Compound & Symmetry & Case & Functional & Remark & Result & experimental value \\
\hline
ZrNiAuAl & P$\bar{3}$m1, #164 & - & PBEsol & - & DOS near E$_{F}$ (about ±0.2 eV) 0.496 states/eV per atom; shear modulus (VRH average) 69.29 GPa; E$_{VRH}$ 181.2 GPa; elastic tensor component C$_{11}$ 259.6 GPa; elastic tensor component C$_{12}$ 115.9 GPa; elastic tensor component C$_{13}$ 100.0 GPa & - \\
CsLiHgSe$_{2}$ & I$\bar{4}$m2, #119 & - & r2SCAN & - & calculated smallest valence-to-conduction band gap at the same k-point 1.306 eV & - \\
CdCo$_{3}$O$_{4}$ & R3m, #160 & - & PET-OMat-S (machine-learned potential) & not the ground state & bulk modulus B$_{0}$ 114 GPa & - \\
MgSbO2F & P21/m & - & LDA & - & V/N 12.7 Å3/atom & - \\
cubic SrRuO$_{3}$ & - & - & PBEsol & - & magnetic moment per atom 0.28 μ_B/atom & SrRuO3 (Pnma): net moment 0.324 μB/atom (roughly, extrapolated to 0 K, by SQUID magnetometry, on a single crystal) \\
SrEuCu$_{2}$As$_{2}$ & P$\bar{3}$m1, #164 & - & optB86b-vdW+U & - & DOS near E$_{F}$ (about ±0.2 eV) 0.115 states/eV per atom; spin polarization P close to the Fermi level 59.71 %; largest atomic spin magnetic moment 6.728 μB & - \\
D019 YMg$_{3}$ & - & - & mBEEF & - & V/N 24.9 Å3/atom & - \\
Mn$_{4}$Al$_{3}$Si & P4/mmm, #123 & +2.25% biaxial strain parallel to (001) & MACE-MPA-0 (machine-learned potential) & - & lowest optical phonon frequency at Γ (imaginary shown as negative) 106.4 1/cm & - \\
anti-Ruddlesden–Popper Ca$_{4}$Bi$_{2}$O & - & - & r2SCAN & - & lowest optical phonon frequency at Γ (imaginary shown as negative) 54.46 1/cm & - \\
LuScIn$_{4}$S$_{8}$ & C2/m, #12 & - & SG4 & - & formation energy from the elements -0.94 eV atom⁻¹ & - \\
ordered Cs$_{0.5}$Rb$_{0.5}$LaO$_{2}$ & P$\bar{6}$m2, #187 & - & PBEsol & - & bulk modulus B$_{0}$ 71 GPa & - \\
TiV$_{2}$SiC$_{4}$ & Pmm2, #25 & - & r²SCAN-L & - & formation energy from the elements -0.08 eV atom⁻¹ & - \\